First-principles data

## PbAt2, sheet, two layers, turned 180°, At over At
PBEsol+SOC results
ionization energy: 5.1 eV

## Ti2MoRu4Ag intermetallic (space group P4/mmm)
BLYP results
calculated electronic band gap: 0.0 eV

## La2VWN4 (lanthanum vanadium tungsten nitride) (space group Pmma), superlattice with 2/2 periodicity
r²SCAN results
crystallographic density Dx: 8.419 g/cm³
mean NN distance: 2.151 Å
a-axis lattice constant: 5.642 Å
cell length b: 3.525 Å
c: 11.28 Å
average distance from W to its 4 nearest neighbors: 2.010 Å

## NbIrSi (space group F-43m)
MS-B86bl results
ΔEf: -0.7 eV atom⁻¹

## Ca2ZrSiO6 (space group P4/mmm), superlattice with 1/1 periodicity
r²SCAN results
remark: doubtful
electron effective mass: 0.53 m_e

## CoPdPt6Si4 (space group Pm)
GGA-PBEsol results
average distance from Si to its 7 nearest neighbors: 2.454 Å

## MnNiN (manganese nickel nitride) (space group P2_12_12), superlattice with 2/2 periodicity
GGA-PBEsol results
crystallographic density Dx: 7.651 g/cm³
mean NN distance: 1.875 Å
a-axis lattice constant: 4.294 Å
cell length b: 4.677 Å
c: 5.517 Å
average distance from Mn to its 3 nearest neighbors: 1.883 Å

## CrCoGe (chromium cobalt germanide) (space group P6_3/mmc)
LDA results
atomic volume: 11 Å^3/atom
experiment: volume 12.43 Å³/atom (300 K, diffraction)